MACE-MPA-0 (machine-learned potential) gives BaCu<sub>2</sub>In [P6<sub>3</sub>/mmc] an atomic volume of 26 Å³/atom.
DFT (r2SCAN) gives Sc<sub>5</sub>S<sub>6</sub> [C2/m] an atomic volume of 19 Å³/atom.
r²SCAN+SOC gives Mg2AlNb6C3 [Cm] an atomic volume of 15 Å³/atom.
DFT (PBEsol) predicts that MgNi<sub>3</sub> [P6<sub>3</sub>/mmc] has an atomic volume of 12 Å³/atom.
HSE06+D3 predicts that LiYI<sub>2</sub>Br<sub>2</sub> [P2/m] has an atomic volume of 35 Å³/atom.
DFT (r2SCAN) gives LiBa<sub>2</sub>AlS<sub>4</sub> [P2<sub>1</sub>/m] an atomic volume of 25 Å³/atom.
MACE-MPA-0 (machine-learned potential) gives Y<sub>2</sub>GaGe<sub>2</sub> [C2/m] an atomic volume of 22 Å³/atom.
MACE-MPA-0 (machine-learned potential) gives YTi2Rh3 [P4/mmm] an atomic volume of 17 Å³/atom.
DFT (r2SCAN) predicts that In<sub>6</sub>P<sub>2</sub>As<sub>3</sub>Sb [Pmm2] has an atomic volume of 29 Å³/atom.
SevenNet-l3i5 (machine-learned potential) predicts that Ca5Ir3S4O8 [Amm2] has an atomic volume of 15 Å³/atom.
DFT (PBEsol) gives Hf<sub>2</sub>Zr<sub>7</sub> [P-62m] an atomic volume of 22 Å³/atom.
r²SCAN+D3(BJ) gives Hf2Ti4In3 [C2/m] an atomic volume of 19 Å³/atom.
MACE-MPA-0 (machine-learned potential) gives SrAgBi [Pnma] an atomic volume of 30 Å³/atom. As measured, SrAgBi (P63/mmc) has a volume of 29.10 Å³/atom (diffraction).
DFT (PBEsol) gives WPt<sub>4</sub> [I4/m] an atomic volume of 15 Å³/atom.
GAM predicts that Cs<sub>3</sub>RbGe<sub>2</sub>Cl<sub>6</sub>Br<sub>2</sub> [Amm2] has an atomic volume of 37 Å³/atom.
r²SCAN+rVV10 gives CrRh<sub>3</sub> [Pm-3m] an atomic volume of 13 Å³/atom.